With r2SCAN meta-GGA, we obtain for CoBr3 (C2/m) (on the lattice of RhBr3) a calculated band gap of 1.25 eV.
Calculations on HfPd2Sn (Fm-3m) (on the lattice of LiPd2Sn) with HISS+SOC yield a calculated band gap of 0.00 eV.
Calculations on La2PdGe (Amm2) with r2SCAN meta-GGA yield a calculated band gap of 0.00 eV.
Calculations on Cu2NiSiO4 (P2/m) (-0.8% [001] uniaxial strain) with PBEsol+DMFT yield a calculated band gap of 2.13 eV.
With HSE12, we obtain for Ta4GaSiN2 (P-6m2) (with the lattice vectors of V4GaSiN2) a calculated band gap of 0.00 eV.
Calculations on InGa2AlAs4 (Pmm2) ((001) in-plane biaxial strain of +0.8%) with HSE06 hybrid DFT yield a calculated band gap of 1.22 eV.
With LDA+U, we obtain for LaNi2Si2 (I4/mmm) a calculated band gap of 0.00 eV.
Calculations on InHCl (I4/mmm) (external pressure of 2 GPa) with evGW@r²SCAN yield a calculated band gap of 4.66 eV.
Calculations on Ag2CdI4 (I-42m) (+1.2% biaxial strain in the (100) plane) with HISS yield a calculated band gap of 3.37 eV.
Calculations on V4MgC2Sb (P-6m2) with DFT (PBEsol) yield a calculated band gap of 0.00 eV.
With MN12-SX, we obtain for Ca2CdO3 (Immm) a calculated band gap of 3.66 eV.
With DFT-LDA, we obtain for Hf3TiRh2 (P4mm) (-0.75% biaxial strain in the (001) plane) a calculated band gap of 0.00 eV.
Calculations on SnCl3 (R-3) with HISS yield a calculated band gap of 4.50 eV.
With HSEsol, we obtain for CaZrIr2 (P4/mmm) a calculated band gap of 0.00 eV.
Calculations on Ge7Sb (R3m) with HSE06 hybrid DFT yield a calculated band gap of 0.00 eV.
With HSE06+D3(BJ), we obtain for ZrTiSe4 (P2/m) ((100) plane strained biaxially by +3%, remaining dimensions unchanged) (remark: doubtful) a calculated band gap of 0.35 eV.
With HISS, we obtain for NbPd2 (Immm) a calculated band gap of 0.00 eV.
With evGW0@r²SCAN, we obtain for RbLi2BiBr3Cl3 (P1) ((100) plane strained biaxially by +1%, remaining dimensions unchanged) a calculated band gap of 5.99 eV.
With optB86b-vdW, we obtain for AcF2I (P-3m1) (-2.4% [1-100] uniaxial strain) a calculated band gap of 4.22 eV.
With optPBE-vdW, we obtain for MgZnZr2Bi2 (Imma) a calculated band gap of 0.00 eV.
Calculations on CdY4Se7 (Cm) with revPBE0 yield a calculated band gap of 2.21 eV.
With rev-vdW-DF2, we obtain for Rb2Na2MgZn3As4 (Fmm2) (remark: doubtful: the gap is so narrow that the bands may be crossed or inverted) a calculated band gap of 0.10 eV.
Calculations on Rb2Pt3Te4 (Fmmm) with DD-r²SCANH yield a calculated band gap of 1.61 eV.
Calculations on lithium oxide (Li2O) (P4_2/mnm) with ωB97X yield a calculated band gap of 10.00 eV. Experiment gives Li2O (Fm-3m) a band gap of 8.0 eV.
With M06-SX, we obtain for Sb2Se3 (C2/m) a calculated band gap of 0.53 eV. As measured, Sb2Se3 (orthorhombic, Pnma) has a band gap of 1.2 eV (0 K, approximate).
With B3LYP, we obtain for Sr2LaTaO6 (R-3) (on the lattice of Ba2LaTaO6) a calculated band gap of 5.40 eV.
Calculations on Rb2InBiI6 (R3) (external pressure of 1 GPa) with TASK yield a calculated band gap of 1.17 eV.
Calculations on AcLuO2Se (C2/m) with HSE12s yield a calculated band gap of 2.87 eV.
With HSE06 hybrid DFT, we obtain for HfSe (P63/mmc) (on the lattice of TiSe) a calculated band gap of 0.00 eV.
With AM05, we obtain for Pt2AuZn3 (P4/mmm) (external pressure of 4.5 GPa) a calculated band gap of 0.00 eV.
Calculations on Mg2SnSiO6 (R3) with DFT (PBEsol) yield a calculated band gap of 3.51 eV.
With optB88-vdW, we obtain for Y3LuCo4 (Cm) a calculated band gap of 0.00 eV.